Formula  Space group  Case  Functional  Result  observed
Al₂BiSe₄  P4/nnc  -  a learned potential, harmonic, on a structure that the potential relaxed and DFT didn't  lowest optical phonon at Γ (negative if imaginary) by a learned potential 33 cm⁻¹; highest phonon at Γ without the LO shift by a learned potential 455 cm⁻¹; lowest phonon among the waves that double the cell (negative if imaginary) by a learned potential 23 cm⁻¹; most imaginary phonon (negative, or 0 if there is none) by a learned potential 0 cm⁻¹; top of the phonon spectrum by a learned potential 455 cm⁻¹; mean phonon frequency by a learned potential 182 cm⁻¹  -
Al2Ti5N3  R-3m  -  a learned potential, harmonic, on a structure that the potential relaxed and DFT didn't  lowest optical phonon at Γ (negative if imaginary) by a learned potential 96 cm⁻¹; highest phonon at Γ without the LO shift by a learned potential 616 cm⁻¹; lowest phonon among the waves that double the cell (negative if imaginary) by a learned potential 55 cm⁻¹; most imaginary phonon (negative, or 0 if there is none) by a learned potential 0 cm⁻¹; top of the phonon spectrum by a learned potential 632 cm⁻¹; mean phonon frequency by a learned potential 362 cm⁻¹  -
RbAu3Sn4  P4/mmm  -  a learned potential, harmonic, on a structure that the potential relaxed and DFT didn't  lowest optical phonon at Γ (negative if imaginary) by a learned potential 40 cm⁻¹; highest phonon at Γ without the LO shift by a learned potential 142 cm⁻¹; lowest phonon among the waves that double the cell (negative if imaginary) by a learned potential 26 cm⁻¹; most imaginary phonon (negative, or 0 if there is none) by a learned potential 0 cm⁻¹; top of the phonon spectrum by a learned potential 155 cm⁻¹; mean phonon frequency by a learned potential 90 cm⁻¹  -
Al₂Y₄O  I4/mmm  -  a learned potential, harmonic, on a structure that the potential relaxed and DFT didn't  lowest optical phonon at Γ (negative if imaginary) by a learned potential 96 cm⁻¹; highest phonon at Γ without the LO shift by a learned potential 459 cm⁻¹; lowest phonon among the waves that double the cell (negative if imaginary) by a learned potential 36 cm⁻¹; most imaginary phonon (negative, or 0 if there is none) by a learned potential 0 cm⁻¹; top of the phonon spectrum by a learned potential 484 cm⁻¹; mean phonon frequency by a learned potential 188 cm⁻¹  -
ZnMoO4  P2/c  -  a learned potential, harmonic, on a structure that the potential relaxed and DFT didn't  lowest optical phonon at Γ (negative if imaginary) by a learned potential 96 cm⁻¹; highest phonon at Γ without the LO shift by a learned potential 894 cm⁻¹; lowest phonon among the waves that double the cell (negative if imaginary) by a learned potential 36 cm⁻¹; most imaginary phonon (negative, or 0 if there is none) by a learned potential 0 cm⁻¹; top of the phonon spectrum by a learned potential 942 cm⁻¹; mean phonon frequency by a learned potential 384 cm⁻¹  highest zone-centre phonon 878 cm⁻¹ (powder, FT-Raman)
alpha-MoMnO₄  -  -  a learned potential, harmonic, on a structure that the potential relaxed and DFT didn't  lowest optical phonon at Γ (negative if imaginary) by a learned potential 20 cm⁻¹; highest phonon at Γ without the LO shift by a learned potential 962 cm⁻¹; lowest phonon among the waves that double the cell (negative if imaginary) by a learned potential -36 cm⁻¹; most imaginary phonon (negative, or 0 if there is none) by a learned potential -36 cm⁻¹; top of the phonon spectrum by a learned potential 993 cm⁻¹  highest zone-centre phonon 944 cm⁻¹ (powder, Raman spectroscopy)
Rb2PbO3  Cmc21  -  a learned potential, harmonic, on a structure that the potential relaxed and DFT didn't  lowest optical phonon at Γ (negative if imaginary) by a learned potential 68 cm⁻¹; highest phonon at Γ without the LO shift by a learned potential 614 cm⁻¹; lowest phonon among the waves that double the cell (negative if imaginary) by a learned potential 30 cm⁻¹; most imaginary phonon (negative, or 0 if there is none) by a learned potential 0 cm⁻¹; top of the phonon spectrum by a learned potential 632 cm⁻¹; mean phonon frequency by a learned potential 222 cm⁻¹  -
InScTe₃  R3m  -  a learned potential, harmonic, on a structure that the potential relaxed and DFT didn't  lowest optical phonon at Γ (negative if imaginary) by a learned potential 29 cm⁻¹; highest phonon at Γ without the LO shift by a learned potential 249 cm⁻¹; lowest phonon among the waves that double the cell (negative if imaginary) by a learned potential 21 cm⁻¹; most imaginary phonon (negative, or 0 if there is none) by a learned potential 0 cm⁻¹; top of the phonon spectrum by a learned potential 256 cm⁻¹; mean phonon frequency by a learned potential 123 cm⁻¹  -
HgSe  F-43m  -  a learned potential, harmonic, on a structure that the potential relaxed and DFT didn't  lowest optical phonon at Γ (negative if imaginary) by a learned potential 133 cm⁻¹; highest phonon at Γ without the LO shift by a learned potential 133 cm⁻¹; lowest phonon among the waves that double the cell (negative if imaginary) by a learned potential 4 cm⁻¹; most imaginary phonon (negative, or 0 if there is none) by a learned potential 0 cm⁻¹; top of the phonon spectrum by a learned potential 192 cm⁻¹; mean phonon frequency by a learned potential 108 cm⁻¹  highest zone-centre phonon 133 cm⁻¹ (90 K, Raman scattering)
MgCu₂SiSe₂S₂  C2  -  a learned potential, harmonic, on a structure that the potential relaxed and DFT didn't  lowest optical phonon at Γ (negative if imaginary) by a learned potential 69 cm⁻¹; highest phonon at Γ without the LO shift by a learned potential 512 cm⁻¹; lowest phonon among the waves that double the cell (negative if imaginary) by a learned potential 50 cm⁻¹; most imaginary phonon (negative, or 0 if there is none) by a learned potential 0 cm⁻¹; top of the phonon spectrum by a learned potential 544 cm⁻¹; mean phonon frequency by a learned potential 219 cm⁻¹  -
V₃K₃O₈  P-3m1  -  a learned potential, harmonic, on a structure that the potential relaxed and DFT didn't  lowest optical phonon at Γ (negative if imaginary) by a learned potential 60 cm⁻¹; highest phonon at Γ without the LO shift by a learned potential 968 cm⁻¹; lowest phonon among the waves that double the cell (negative if imaginary) by a learned potential -16 cm⁻¹; most imaginary phonon (negative, or 0 if there is none) by a learned potential -20 cm⁻¹; top of the phonon spectrum by a learned potential 981 cm⁻¹  -
Zn₉Ni₄La₁₁  Cmmm  -  a learned potential, harmonic, on a structure that the potential relaxed and DFT didn't  lowest optical phonon at Γ (negative if imaginary) by a learned potential 35 cm⁻¹; highest phonon at Γ without the LO shift by a learned potential 147 cm⁻¹; lowest phonon among the waves that double the cell (negative if imaginary) by a learned potential 8 cm⁻¹; most imaginary phonon (negative, or 0 if there is none) by a learned potential 0 cm⁻¹; top of the phonon spectrum by a learned potential 149 cm⁻¹; mean phonon frequency by a learned potential 97 cm⁻¹  -
Ti₄N₅  I4/m  -  a learned potential, harmonic, on a structure that the potential relaxed and DFT didn't  lowest optical phonon at Γ (negative if imaginary) by a learned potential 131 cm⁻¹; highest phonon at Γ without the LO shift by a learned potential 643 cm⁻¹; lowest phonon among the waves that double the cell (negative if imaginary) by a learned potential 102 cm⁻¹; most imaginary phonon (negative, or 0 if there is none) by a learned potential 0 cm⁻¹; top of the phonon spectrum by a learned potential 720 cm⁻¹; mean phonon frequency by a learned potential 414 cm⁻¹  -
Ag₂SiSeS₂  Cmc2₁  element: Ag  a learned potential, harmonic, on a structure that the potential relaxed and DFT didn't  lowest optical phonon at Γ (negative if imaginary) by a learned potential 26 cm⁻¹; highest phonon at Γ without the LO shift by a learned potential 585 cm⁻¹; lowest phonon among the waves that double the cell (negative if imaginary) by a learned potential 13 cm⁻¹; most imaginary phonon (negative, or 0 if there is none) by a learned potential 0 cm⁻¹; top of the phonon spectrum by a learned potential 620 cm⁻¹; mean phonon frequency by a learned potential 202 cm⁻¹  -
Ag₄Sr₃Sb₄  Immm  -  a learned potential, harmonic, on a structure that the potential relaxed and DFT didn't  lowest optical phonon at Γ (negative if imaginary) by a learned potential -13 cm⁻¹; highest phonon at Γ without the LO shift by a learned potential 162 cm⁻¹; lowest phonon among the waves that double the cell (negative if imaginary) by a learned potential -21 cm⁻¹; most imaginary phonon (negative, or 0 if there is none) by a learned potential -21 cm⁻¹; top of the phonon spectrum by a learned potential 165 cm⁻¹  -
β-VAgO₃  Cm  -  a learned potential, harmonic, on a structure that the potential relaxed and DFT didn't  lowest optical phonon at Γ (negative if imaginary) by a learned potential 49 cm⁻¹; highest phonon at Γ without the LO shift by a learned potential 917 cm⁻¹; lowest phonon among the waves that double the cell (negative if imaginary) by a learned potential 19 cm⁻¹; most imaginary phonon (negative, or 0 if there is none) by a learned potential 0 cm⁻¹; top of the phonon spectrum by a learned potential 931 cm⁻¹; mean phonon frequency by a learned potential 345 cm⁻¹  highest zone-centre phonon 947 cm⁻¹ (powder, 295 K, Raman spectroscopy)